Simulation summary

Within rSCAN, CuMnSb (I-4m2) is found to have a near-Fermi-level density of states (DOS, window half-width ≈ 0.4 eV) of 0.188 states/eV per atom and a maximum site-projected spin moment of 4.212 μB. When CuMnSb (F-43m) is measured, the ordered moment is 3.8 μB (single crystal, for Mn, single-crystal neutron diffraction at low temperature).
ordered Sn1.5Ge0.5C (P63mc) ((0001) plane strained biaxially by -0.75%) was studied in r²SCAN, where its near-Fermi-level density of states (DOS, window half-width ≈ 0.4 eV) equals 0.194 states/eV per atom, its elastic strain energy equals 1.461 meV per atom and its mean in-plane normal stress in the tension-positive convention equals -1.484 GPa.
ScB7P8 (Pmm2) was studied in LDA, where its near-Fermi-level density of states (DOS, window half-width ≈ 0.4 eV) equals 0.165 states/eV per atom.
Within PBEsol, HfSiC2 (P3m1) is found to have a near-Fermi-level density of states (DOS, window half-width ≈ 0.4 eV) of 0.385 states/eV per atom.
Within PBE, E-phase TiNiSi ((100) plane strained biaxially by -1.5%) is found to have a near-Fermi-level density of states (DOS, window half-width ≈ 0.4 eV) of 0.537 states/eV per atom, an elastic strain energy of 6.690 meV per atom and a mean in-plane normal stress in the tension-positive convention of -5.309 GPa.
Within LDA, VO (I-4m2) (on the lattice of FeO) is found to have a near-Fermi-level density of states (DOS, window half-width ≈ 0.4 eV) of 1.079 states/eV per atom and a maximum site-projected spin moment of 0.822 μB.
CoCu (Fd-3m) was studied in PBE, where its near-Fermi-level density of states (DOS, window half-width ≈ 0.4 eV) equals 0.918 states/eV per atom, its DOS spin polarization near EF equals -64.64 % and its maximum site-projected spin moment equals 1.615 μB.
Within r²SCAN, TiRu3O8 (P2/m) is found to have a near-Fermi-level density of states (DOS, window half-width ≈ 0.4 eV) of 0.530 states/eV per atom.